DFT results

Task: estimate the vdW-DF-C09 result for Cd5Hg2S6Se [Imm2] (+2% uniaxial strain along [100]).
Answer: calculated bandgap 0.4 eV

Q: What does N12 give for K6OTe2 [Fm-3m]?
A: The reciprocal of the direction-averaged inverse hole effective mass is 0.684 m₀.

Q: What does MS2 give for AgZn4Y [F-43m]?
A: The average DOS within approximately ±0.2 eV of the Fermi level is 0.510 states/eV per atom.

Task: estimate the r2SCAN+rVV10 result for YSeI [Pmmn].
Answer: mean atomic volume 35 Å3/atom

Q: What does LDA give for SnAg4Cu [C2/m] (remark: doubtful: it includes the strain energy of another functional's geometry)?
A: The heat of formation is 0.1 eV per atom.

Task: estimate the MACE-MPA-0 (machine-learned potential) result for Ga2Nb6C [P4/mmm] (remark: without LO-TO splitting).
Answer: ω_max(Γ) 472 cm⁻¹

Task: estimate the HSE06 result for V2GaC [P63/mmc] (+3% biaxial strain in the (0001) plane).
Answer: mean atomic volume 12 Å3/atom

Q: What does r2SCAN give for cubic CdO2?
A: The calculated minimum direct band gap is 1.923 eV.

Q: What does HSE06 give for SrO2 [Immm]?
A: The ρ is 4.322 g cm⁻³, the mean nearest-neighbour (NN) spacing is 1.841 angstrom, the lattice parameter a is 4.209 angstrom, the lattice parameter b is 4.450 angstrom, the lattice parameter c is 4.907 angstrom and the mean Sr-site bond distance (CN = 8) is 2.569 angstrom.
Measurements on SrO2 (tetragonal, I4/mmm) find a density of 4.78 g/cm³ (298 K).

Task: estimate the HSE12 result for Zn2Au2LuMg [P-3m1] (in the unit cell of MgLaAu2Zn2).
Answer: calculated bandgap 0.0 eV

Q: What does LDA give for Mn3MgSTe3 [C2]?
A: The net spin moment is 0.0 μB per atom.

Task: estimate the r2SCAN result for Al4GaInP2As4 [Cm] (biaxially strained by +1% in the (100) plane) (remark: without LO-TO splitting).
Answer: ω_max(Γ) 423 cm⁻¹

Q: What does r2SCAN give for Sn5Ge4C3 [P3m1]?
A: The mean atomic volume is 20 Å3/atom.

Task: estimate the r2SCAN result for ZnCaBaCs2Se4 [Cm] (biaxially strained by +2% in the (010) plane).
Answer: mean atomic volume 38 Å3/atom

Task: estimate the PBEsol result for SnCuPdSc [F-43m].
Answer: bulk modulus 128 GPa

Task: estimate the PBEsol result for LaSi2NbO8 [I-4m2].
Answer: low-frequency dielectric constant 17

Q: What does r2SCAN+rVV10 give for RaS2 [C2/c] (remark: doubtful)?
A: The electron effective mass is 0.51 m₀.

Task: estimate the rVV10 result for Al2Ti [P2_1/m] (in the unit cell of NiAl2).
Answer: average DOS within approximately ±0.2 eV of the Fermi level 0.794 states/eV per atom

Q: What does PET-MAD-S 1.6 (machine-learned potential) give for GaB2NAs2 [P3m1]?
A: The mean atomic volume is 13 Å3/atom.

Task: estimate the SCAN+rVV10 result for AlGa2In3P2As4 [P1].
Answer: heat of formation -0.4 eV per atom

Q: What does r2SCAN give for Zn3BeSeTe3 [Cm]?
A: The electron effective mass is 0.19 m₀.

Q: What does PBEsol give for HgCd2SSe2 [P1]?
A: The bulk modulus is 55 GPa.

Q: What does HSE06 give for Li3NaSe2 [P-4m2] (in the unit cell of NaLi3S2)?
A: The calculated minimum direct band gap is 3.916 eV.

Q: What does r2SCAN give for InMnAgS3 [P1] (biaxially strained by -1% in the (001) plane)?
A: The highest zone-center phonon frequency of the computed cell is 342.6 cm⁻¹, the largest local magnetic moment (spin contribution) is 4.274 Bohr magnetons, the strain energy per atom is 1.187 meV atom⁻¹ and the mean in-plane stress (negative in compression) is -0.802 GPa.

Q: What does PET-OMAD-S (machine-learned potential) give for MgYCsSe3 [Cmcm]?
A: The GH is 14.73 GPa, the modulus of elasticity (Hill average) is 36.54 GPa, the highest zone-center phonon frequency of the computed cell is 340.3 cm⁻¹, the Hill-averaged Poisson ratio is 0.240, the polycrystalline longitudinal elastic wave velocity vl is 3.134 km s⁻¹ and the transverse wave speed cT in a polycrystalline solid is 1.832 km s⁻¹.

Q: What does PET-OMAD-S (machine-learned potential) give for AuRu [P-3m1] (remark: without LO-TO splitting)?
A: The ω_max(Γ) is 291 cm⁻¹.

Q: What does r2SCAN give for Na2GeBr2Cl2 [Cmmm] (uniaxial strain ε = +2% along [010])?
A: The wavenumber of the lowest-lying optical phonon at the Brillouin zone centre (negative if imaginary) is -35.60 cm⁻¹, the average ε∞ is 3.439 and the mean long-wavelength refractive index is 1.855.

Task: estimate the PET-MAD-S 1.6 (machine-learned potential) result for rhombohedral perovskite NbKO3.
Answer: mean atomic volume 13 Å3/atom
Experimentally, NbKO3 (P4mm) has a volume of 12.98 Å³/atom (diffraction).

Q: What does r2SCAN give for TiHfCN [I-4m2]?
A: The resistivity ρ at 300 K is 20 micro-ohm cm.

Q: What does AM05 give for Sn2CuPd2 [P-3m1]?
A: The calculated bandgap is 0.0 eV.

Q: What does HSE06 give for Nb2Ta2Hf4Si3Ge [C2]?
A: The mean atomic volume is 18 Å3/atom.

Task: estimate the PBEsol result for Al4AgRhY2 [Amm2] (remark: without LO-TO splitting).
Answer: ω_max(Γ) 364 cm⁻¹